Computed values

According to HSE06, O on the B site in CrB-type NiB (dopant: O, 25%) has a N(E) within ~0.4 eV of EF of 0.273 states/eV per atom.
According to PBEsol, rhombohedral CdGeO3 in No. 167 has a volume per atom of 10 Å³/atom. When CdGeO3 (C2/c) is measured, the volume is 12.98 Å³/atom (diffraction).
According to TASK, the (110) surface plane of tetragonal BeCdO2 in No. 122 (film 9.8 angstroms in thickness) has an E_vac − E_CBM of 2.9 eV.
At the HSE06 level, a (100) film of Cr4Ru (about 10 Å thick ({210} on the underlying cubic axes), with W for the outermost Cr) shows a work function Φ of 4.2 eV.
According to PBEsol, the (110) surface of TiAu2Cu in P4/mmm (4.2 Å film) has a work function Φ of 4.5 eV.
According to HISS, the (001) surface plane of monoclinic Hf2V2C3 in No. 12 (film 14.9 angstroms in thickness) has a magnetic moment of 0.1 μ_B/atom.
At the PET-OMat-S (machine-learned potential) level, tetragonal TaPd5Al4 in No. 123 shows an elastic constant C44 of 89.23 GPa, a VRH Poisson's ratio of 0.369, a longitudinal wave speed cL in a polycrystal of 4.880 km/s, a polycrystalline shear wave velocity of 2.225 km/s and an elastic Debye temperature θD of 303.4 K.
At the r2SCAN level, Sn5Ge9Si2 in Cm shows a N(E) within ~0.4 eV of EF of 0.075 states/eV per atom.
At the r2SCAN level, the (001) surface plane of orthorhombic Nb2Pt3 in No. 71 (film 14.2 angstroms in thickness) shows a work function Φ of 5.3 eV.
At the r2SCAN level, the (100) surface plane of tetragonal Ba2IrO4 in No. 139 (film 8.0 angstroms in thickness) shows a surface energy of 1.0 J/m2.
According to BEEF-vdW, monoclinic La2CoSiGe in No. 8 has a N(E) within ~0.4 eV of EF of 0.842 states/eV per atom.
According to r2SCAN+D3(BJ), a neutral vacancy on the Hf sublattice (site 3 of 3) in triclinic Hf3Sn2Se5Te5 in No. 1 (30 atoms per supercell) (remark: doubtful: the cell, or its vacuum, may be too small for this result) has a mean outward displacement of first-shell atoms from the defect site of 0.045 Å and a largest host-atom relaxation distance of 1.031 Å.
At the PBEsol level, the (100) surface plane of monoclinic GdCuS2 in No. 14 (film 12.5 angstroms in thickness) shows an ionization potential (IP) of 4.4 eV.
At the rVV10 level, a two-dimensional structure of monoclinic In2Ga4Te3S3 in No. 8 (layer count 2) (remark: doubtful) shows an E_vac − E_CBM of 5.0 eV.
According to SevenNet-l3i5 (machine-learned potential), Cl on the S site (3-fold site) in monoclinic HfSnS2Se2 in No. 5 (substituted fraction x = 1/8) has a substitutional energy of -1.0 eV.
At the r2SCAN+rVV10 level, the (11-20) surface of CoNi3Cu2 in P3m1 (7.4 Å film) shows a work function Φ of 4.4 eV.